{"compound": "GeGa4Te7", "space_group": "P-3m1", "method": "rev-vdW-DF2", "average DOS within approximately ±0.4 eV of the Fermi level [states/eV per atom]": 0.461}
{"compound": "Ni2Fe", "space_group": "Cmcm", "method": "LAK", "net magnetization [Bohr magnetons per atom]": 1.50, "measured": "Ni2Fe (alloy, Fm-3m): saturation moment per atom = 1.444 μB (2 K, SQUID)"}